1. HfSiO4 [#109]: SevenNet-l3i5 (machine-learned potential) formation enthalpy -2.91 eV per atom; vs experiment: HfSiO4 (I41/amd): formation enthalpy = -2050 kJ/mol, or -3.542 eV/atom (powder, 298 K, drop solution calorimetry)
2. WNbS2Te2 [#187]: PBE (remark: doubtful: it includes the strain energy of another functional's geometry) formation enthalpy -0.50 eV per atom
3. TaNbSe5 [P2/m]: LDA (remark: doubtful: it includes the strain energy of another functional's geometry) formation enthalpy -0.35 eV per atom
4. WTeMoO9 [#156]: PBE formation enthalpy -1.59 eV per atom
5. γ-LiBO2: PBE formation enthalpy -2.40 eV per atom; vs experiment: LiBO2 (P21/c): formation enthalpy = -1019.2 kJ/mol, or -2.6409 eV/atom (298.15 K)
6. β-SnSe: LDA formation enthalpy -0.47 eV per atom; vs experiment: formation enthalpy = -94.5 kJ/mol (β, 298 K)
7. Pb2SbVO6 [#38]: PBEsol formation enthalpy -1.60 eV per atom
8. Tc2Al [I4/mmm]: PBEsol formation enthalpy -0.40 eV per atom
9. Ga2PAs [Ima2]: PET-OMat-S (machine-learned potential) formation enthalpy -0.37 eV per atom
10. Ga3Al2As3Sb2 [#160]: PBEsol formation enthalpy -0.22 eV per atom
11. HfZrSi2O8 [#25]: PBE (remark: doubtful: it includes the strain energy of another functional's geometry) formation enthalpy -2.61 eV per atom
12. Sc4Te3 [#166]: LDA formation enthalpy -1.00 eV per atom
13. La3AlO6 [#148]: SevenNet-0 (machine-learned potential) formation enthalpy -3.30 eV per atom
14. ZrSiCSn [#160]: vdW-DF-C09 (remark: doubtful: it includes the strain energy of another functional's geometry) formation enthalpy 0.20 eV per atom
15. AgCd2GaS4 [#31]: PET-MAD-S 1.6 (machine-learned potential) formation enthalpy -0.75 eV per atom
16. K4PtNiH4 [P4/mmm]: PBE (remark: doubtful: it includes the strain energy of another functional's geometry) formation enthalpy -0.13 eV per atom
17. WMoC [I-4m2]: PET-OMat-S (machine-learned potential) formation enthalpy -0.01 eV per atom
18. ordered SnS0.5Se1.5 [#156]: PET-MAD-S 1.6+D3(BJ) (machine-learned potential) formation enthalpy -0.47 eV per atom
19. ZrHfGe2Si2 [#5]: MACE-MPA-0 (machine-learned potential) formation enthalpy -0.47 eV per atom
20. ZrSnSe4, ultrathin sheet: r²SCAN formation enthalpy -0.92 eV per atom
21. ordered Sr0.5Ca0.5O [#62]: r²SCAN+D3(BJ) (remark: doubtful: it includes the strain energy of another functional's geometry) formation enthalpy -3.08 eV per atom
22. Mg2Bi2O7 [C2/m]: WC (remark: doubtful: it includes the strain energy of another functional's geometry) formation enthalpy -1.41 eV per atom
23. Ta2NbSi6 [#21]: PBE (remark: doubtful: it includes the strain energy of another functional's geometry) formation enthalpy -0.50 eV per atom
24. ordered Hf0.5Ti0.5C [#166]: PBE formation enthalpy -0.89 eV per atom